Simulation summary

Compound  Symmetry  Case  experiment  Theory  Result
GaNbO4  P2_1/c  -  GaNbO4 (C2): volume = 12.59 Å³/atom (diffraction)  MACE-MPA-0 (machine-learned potential)  cell volume per atom 10.3 A^3/atom
CsCl-type TiCo  -  -  shear modulus = 54 GPa, Young's modulus = 143 GPa, C11 = 203 GPa (rectangular parallelepiped resonance), C12 = 129 GPa (rectangular parallelepiped resonance), C44 = 68 GPa (rectangular parallelepiped resonance)  EAM (force field)  shear modulus (VRH average) 30.00 GPa; Young's modulus E in the Hill approximation 83.52 GPa; elastic constant C11 132.6 GPa; elastic constant C12 127.3 GPa; elastic constant C44 87.67 GPa; Poisson's ratio νH in the Hill approximation 0.392
WGeSi  Cmmm  +1.2% biaxial strain in the (001) plane  -  SevenNet-l3i5 (machine-learned potential)  strain-induced change in total energy 5.490 meV per atom; average of the two in-plane principal stresses (tension taken as positive) 4.864 GPa
orthorhombic SiS2  Ibam  -0.75% uniaxial strain along [010]  -  PBE+D3(BJ)  distance from Si to its farthest first-shell neighbor 2.140 Å; mean ε_trans 0.297 %
Ta3Mo3N4  P4mm  -  -  revPBE  N(E) within ~0.2 eV of EF 0.307 states/eV per atom
VWS4  Cm  -  -  r2SCAN+rVV10  N(E) within ~0.2 eV of EF 0.446 states/eV per atom
CrNbTe4  P2/m  -  -  DFT-LDA  E_form -0.22 eV per atom
chalcopyrite MgSiAs2  -  -  band gap = 1.83 eV  MS2  calculated energy gap 1.55 eV
α-GeSe  -  -1.5% uniaxial strain along [001]  unstrained GeSe (Pnma): band gap = 1.2 eV (optical)  hybrid DFT (HSE06)  calculated energy gap 1.36 eV
B2 AuCd  Pm-3m  +1.6% biaxial strain in the (001) plane  -  DFT (PBE)  calculated energy gap 0.00 eV
W3VS8  Imm2  +1% uniaxial strain along [100]  -  GFN1-xTB (tight binding)  cell volume per atom 16.6 A^3/atom
Sr3Ti2SnO9  P-3m1  -  -  mBJ  calculated direct gap Eg,dir 3.499 eV